Calculated properties

* AlRbSe$_{2}$ [R$\bar{3}$m]: DFT (PBEsol) θ$_{D}$ from elastic constants 273.5 K
* Pt$_{2}$NbMg [P4/mmm]: DFT (PBEsol) θ$_{D}$ from elastic constants 354.9 K
* BaB$_{2}$SiSe$_{6}$ [P1]: DFT (PBEsol) θ$_{D}$ from elastic constants 262.1 K
* Cd$_{3}$PbS$_{4}$ [Cm]: DFT (PBEsol) θ$_{D}$ from elastic constants 170.7 K
* TiAlC2 [P4/mmm]: DFT (LDA) θ$_{D}$ from elastic constants 813.0 K
* Ba2MgIn3 [Cm]: DFT (PBEsol) θ$_{D}$ from elastic constants 198.8 K
* BAlN$_{2}$ [R3m]: DFT (PBEsol) θ$_{D}$ from elastic constants 1081 K
* α-magnesium sulfate, at 5 GPa: DFT (PBEsol) θ$_{D}$ from elastic constants 654.9 K
* InZnAg$_{2}$ [I$\bar{4}$m2]: DFT (PBEsol) θ$_{D}$ from elastic constants 189.8 K
* SnPd$_{2}$Ti [P4/mmm]: DFT (PBEsol) θ$_{D}$ from elastic constants 260.0 K; vs observed: SnPd2Ti (I4/mmm): Debye temperature = 237 K (polycrystal, calorimetric, low-temperature specific heat)
* CuMo$_{3}$Ti$_{4}$ [Pmmm]: DFT (PBEsol) θ$_{D}$ from elastic constants 348.5 K
* gallium vanadate [Cmcm]: DFT (PBEsol) θ$_{D}$ from elastic constants 531.6 K, m$_{h}$* (harmonic average over directions) 1.758 m_0
* CuRbS [P6$_{3}$/mmc]: HSE03 θ$_{D}$ from elastic constants 283.3 K
* Ba$_{2}$SeH$_{2}$ [I4/mmm]: DFT (PBEsol) θ$_{D}$ from elastic constants 222.2 K
* In6PAs4Sb [Pmm2]: PET-OMAD-S (machine-learned potential) θ$_{D}$ from elastic constants 228.4 K
* Hg3GeO4 [P1]: rVV10 θ$_{D}$ from elastic constants 164.6 K
* Al$_{2}$GaN$_{3}$ [Immm]: DFT (r2SCAN) θ$_{D}$ from elastic constants 998.7 K
* HfIn$_{4}$O$_{8}$ [C2/m]: hybrid DFT (HSE06) θ$_{D}$ from elastic constants 367.8 K
* Sc$_{2}$HgSe$_{4}$ [P$\bar{4}$2m]: DFT (PBEsol) θ$_{D}$ from elastic constants 139.8 K
* Sc$_{4}$AsP$_{2}$Bi [P2/m]: PET-MAD-S 1.6 (machine-learned potential) θ$_{D}$ from elastic constants 390.8 K
* VTiZrSi$_{6}$ [Cm]: DFT (PBEsol) θ$_{D}$ from elastic constants 623.6 K
* In$_{3}$Ga$_{2}$As$_{3}$Sb$_{2}$ [Imm2]: PET-MAD-S 1.6 (machine-learned potential) θ$_{D}$ from elastic constants 239.9 K
* AlSiO3 [P-31m]: DFT (PBEsol) θ$_{D}$ from elastic constants 734.9 K
* Li$_{2}$KP [R$\bar{3}$m]: DFT (PBEsol) θ$_{D}$ from elastic constants 387.2 K